First-principles data

Task: estimate the r2SCAN result for α-stannous sulfide (space group Pnma).
Answer: atomic volume 26 Å³/atom
When SnS (Pnma) is measured, the volume is 24.19 Å³/atom (diffraction).

Q: What does r²SCAN+D3 give for thallium tetrathiophosphate (space group Pnma)?
A: The calculated band gap is 2.3 eV.
In experiments on it, the band gap is 2.2 eV (from P K emission and absorption edges, error 0.3 eV, X-ray emission and absorption).

Task: estimate the PBE0 result for V2GeC (space group P63/mmc).
Answer: net magnetic moment μ 0.0 μB per atom

Q: What does r2SCAN give for cadmium tin diphosphide chalcopyrite?
A: The c-axis lattice parameter is 11.604 angstrom.
Experimentally, CdSnP2 (I-42d) has a = 5.9, c = 11.513 Å (X-ray diffraction).

Task: estimate the r2SCAN result for indium orthovanadate (space group Cmcm).
Answer: formation enthalpy -2.3 eV/atom

Q: What does G₀W₀@r²SCAN give for ZnB12O14(OH)10 (space group P21/c) (on the r2SCAN+rVV10 structure)?
A: The calculated direct gap Eg^dir is 9.52 eV.

Q: What does BEEF-vdW give for boron subphosphide (space group R-3m)?
A: The calculated band gap is 2.5 eV.
Experiment gives it a band gap of 3.4 eV (rhombohedral, 298 K, indirect).

Q: What does PBE0 give for Magnéli phase tetratitanium heptaoxide?
A: The spin moment at the Ti site is 0.66 μB.

Q: What does RPBE give for LaTi2Al20 (space group Fd-3m)?
A: The sound velocity, longitudinal is 7.11 km s⁻¹, the transverse sound velocity is 4.31 km s⁻¹ and the Debye temperature θD is 542 K.

Q: What does vdW-DF2 give for Zn3In2S6 (space group P3m1)?
A: The formation enthalpy is -0.7 eV/atom.

Q: What does LDA give for wurtzite InN (space group P63mc)?
A: The atomic volume is 15 Å³/atom.
Measurements on it find a volume of 15.39 Å³/atom (diffraction).

Q: What does r²SCAN+rVV10 give for europous fluoride (space group Fm-3m)?
A: The atomic volume is 16 Å³/atom.
When it is measured, the volume is 16.23 Å³/atom (diffraction).

Task: estimate the revPBE result for beta-GeS2 (space group P21/c) (remark: it relaxed far from the starting structure).
Answer: atomic volume 41 Å³/atom
Experimentally, it has a volume of 25.78 Å³/atom (diffraction).

Q: What does HSE06 give for CdSiP2 (space group I-42d)?
A: The formation enthalpy is -0.3 eV/atom.
Experiment gives CdSiP2 (I-42d) a formation enthalpy of -108.8 kJ/mol.

Task: estimate the vdW-DF3-opt2 result for C15b ZrNi5.
Answer: atomic volume 12 Å³/atom

Q: What does HSE06+D3 give for Pd2HfGa (space group Fm-3m)?
A: The net magnetic moment μ is 0.0 μB per atom.

Q: What does LDA give for ZrSe3 (space group P21/m)?
A: The atomic volume is 22 Å³/atom.
Measurements on it find a volume of 23.89 Å³/atom (diffraction).

Task: estimate the r²SCAN+rVV10 result for MgIn2S4 (space group Imma) (remark: in the model cell's axes, which needn't be the real crystal's).
Answer: second-order elastic constant C11 132 GPa, second-order elastic constant C12 39.1 GPa, second-order elastic constant C13 67.1 GPa, second-order elastic constant C33 97.9 GPa, second-order elastic constant C44 42.2 GPa and second-order elastic constant C66 15.5 GPa

Q: What does r²SCAN+D4 give for C14 ScFe2?
A: The spin moment at the Sc site is 0.72 μB and the spin moment at the Fe site is 2.46 μB.

Task: estimate the LDA result for CaTi2O4-type magnesium chromite.
Answer: lattice parameter a 2.733 angstrom, b 9.409 angstrom and c-axis lattice parameter 9.560 angstrom
When it is measured, a = 2.851, b = 9.489, c = 9.679 Å (powder, X-ray diffraction, on the paper's own axes).

Q: What does BLYP give for BaSm2ZnO5 (space group Pnma)?
A: The electronic dielectric constant is 4.51.

Q: What does OFR2 give for stannite copper cadmium tin selenide?
A: The lattice parameter a is 5.806 angstrom and the c-axis lattice parameter is 11.394 angstrom.
When Cu2CdSnSe4 (I-42m) is measured, a = 5.826 Å (tetragonal).

Task: estimate the r²SCAN+D4 result for ytterbium hexaboride (space group Pm-3m).
Answer: net magnetic moment μ 0.0 μB per atom

Task: estimate the RPBE result for rock-salt lithium chloride (space group Fm-3m).
Answer: second-order elastic constant C33 40.3 GPa, second-order elastic constant C44 23.5 GPa and second-order elastic constant C66 23.5 GPa
Experimentally, it has a C44 of 25 GPa (cubic, 298 K).

Task: estimate the B3LYP result for cubic perovskite barium zirconium oxide (on the r2SCAN structure).
Answer: calculated direct gap Eg^dir 5.34 eV
When it is measured, the smallest direct gap is 4.89 eV (cubic perovskite, UV-visible transmittance).

Q: What does revPBE+D3 give for 1T-chromium ditelluride (remark: D3 may have made this false)?
A: The atomic volume is 23 Å³/atom.

Task: estimate the PBEsol result for zinc-blende ZnS.
Answer: maximum phonon frequency at Γ with the non-analytical term correction 339 cm⁻¹ and LO phonon frequency at Γ 339 cm⁻¹
When it is measured, the zone-centre LO phonon is 352 cm⁻¹ (cubic, 300 K).

Q: What does vdW-DF-cx give for K2Ca(CO3)2 (space group R-3m)?
A: The formation enthalpy is -2.1 eV/atom.

Task: estimate the r²SCAN+D3 result for α-cerium dicarbide.
Answer: spin moment at the Ce site 0.70 μB
In experiments on CeC2 (I4/mmm), the ordered moment is 1.74 μB (for Ce, at 5 K, by neutron diffraction, on a powder).

Q: What does r2SCAN give for rock-salt YbS (space group Fm-3m)?
A: The atomisation energy per atom is 4.95 eV/atom.
In experiments on YbS (Fm-3m), the cohesive energy is 199.4 kcal/mol (mass spectrometry).

Q: What does revPBE+D3 give for PbBiO2Cl (space group Cmcm)?
A: The calculated direct gap Eg^dir is 2.05 eV.
Experiment gives it an optical gap of 2.45 eV (at an unstated temperature, by diffuse reflectance, on a powder).

Task: estimate the PBE result for chalcopyrite zinc tin diphosphide.
Answer: maximum phonon frequency at Γ with the non-analytical term correction 340 cm⁻¹